crystal & space group & case & method & remark & highest-frequency Γ mode without LO–TO splitting [1/cm] & observed \\
\hline
Al3As5Ga4N2 & Imm2, no. 44 & - & PET-OMAD-S (machine-learned potential) & without LO-TO splitting & 479 & - \\
Ag5Ge & R32, no. 155 & - & MACE-MPA-0 (machine-learned potential) & without LO-TO splitting & 145 & - \\
Mo2S5TeW & P3m1, no. 156 & - & rev-vdW-DF2 & without LO-TO splitting & 450 & - \\
B2In3N7Sc2 & I4mm, no. 107 & - & PET-OMat-S (machine-learned potential) & without LO-TO splitting & 1097 & - \\
CdGeSe & P3m1, no. 156 & - & DFT (LDA) & without LO-TO splitting & 177 & - \\
TlV5 & Cmmm, no. 65 & - & DFT-HSE06 & without LO-TO splitting & 334 & - \\
Co3PdPt & Imm2, no. 44 & - & EAM (force field) & without LO-TO splitting & 261 & - \\
Au4Nb3 & I4/mmm, no. 139 & - & MACE-MPA-0 (machine-learned potential) & without LO-TO splitting & 161 & - \\
Rh3Ni4 & C2/m & - & PET-OMat-S (machine-learned potential) & without LO-TO splitting & 246 & - \\
Co2CuNi & I-4m2, no. 119 & - & DFT (LDA) & without LO-TO splitting & 292 & - \\
WCo2Cu & I4/mmm & - & MACE-MPA-0 (machine-learned potential) & without LO-TO splitting & 242 & - \\
Ge2TiV & Pmm2, no. 25 & - & DFT-PBEsol & without LO-TO splitting & 347 & - \\
TiNbSi2As2 & P4mm & - & DFT-HSE06 & without LO-TO splitting & 427 & - \\
AgCuHgSnTe4 & I-4, no. 82 & - & SevenNet-0 (machine-learned potential) & without LO-TO splitting & 157 & - \\
orthorhombic CKNS & - & uniaxial ε_[100] = +3%, ε⊥ = 0 & DFT-PBEsol & without LO-TO splitting & 2057 & - \\
Ti5Cu7 & P-3m1 & - & SevenNet-l3i5 (machine-learned potential) & without LO-TO splitting & 355 & - \\
I6InK2Sb & R3, no. 146 & - & PET-OMAD-S (machine-learned potential) & without LO-TO splitting & 117 & - \\
ordered In0.4Ga0.6As & Imm2, no. 44 & - & MACE-MPA-0 (machine-learned potential) & without LO-TO splitting & 239 & In0.4Ga0.6As (alloy, F-43m): highest zone-centre phonon = 260 cm⁻¹ (far-infrared reflectivity) \\
CuOI & Pna21 & - & rVV10 & without LO-TO splitting & 640 & - \\
AlO6SbZn2 & R3, no. 146 & - & MACE-MPA-0 (machine-learned potential) & without LO-TO splitting & 690 & - \\
C6H14O5 & C2, no. 5 & under an applied pressure of 1.5 GPa & PET-OMat-S+D3(BJ) (machine-learned potential) & without LO-TO splitting & 3156 & - \\
Al2Au3Sr & P6/mmm, no. 191 & - & DFT-HSE06 & without LO-TO splitting & 299 & - \\
Sc3Hf2TaRu6 & Cmmm & - & DFT-PBEsol & without LO-TO splitting & 299 & - \\
C12H4I4O2S4 & P-1, no. 2 & under an applied pressure of 1.5 GPa & rVV10 & without LO-TO splitting & 3156 & - \\